| Formula | Symmetry | Case | measured | Method | Mean atomic volume [Å3/atom] |
|---|---|---|---|---|---|
| CaC2-type BaO2 | - | -0.75% uniaxial strain along [110] | unstrained BaO2 (I4/mmm): volume = 16.52 Å³/atom (diffraction) | PBEsol+D3(BJ) | 15.8 |
| monoclinic Mg3AsBr3 | No. 6 | - | - | r2SCAN meta-GGA | 31.1 |
| trigonal MgCd3S3Se | No. 156 | +2.4% biaxial strain in the (0001) plane | - | WC | 25.9 |
| BeSiP2 | I-42d | - | - | r2SCAN meta-GGA | 16.7 |
| monoclinic ZrSn2S2Se4 | No. 12 | at 1 GPa | - | rVV10 | 25.1 |
| YCuPb5 | P4/mmm | - | - | PET-OMat-S (machine-learned potential) | 28.2 |
| orthorhombic Pb2SnSTe2 | No. 44 | - | - | AM05 | 30.2 |
| CsCl-type IrAl | - | - | - | WC | 13.5 |
| cubic ordered ZnTe0.25Se0.75 | No. 221 | - | - | GGA-PBEsol | 19.5 |
| monoclinic K2HfCl2I4 | No. 12 | +1.2% uniaxial strain along [001] | - | GGA-PBEsol | 36.0 |
| Mn2Co3Tl | Cmmm | - | - | BEEF-vdW | 13.5 |
| rhombohedral ScIn3GaN5 | No. 160 | - | - | GGA-PBEsol | 14.4 |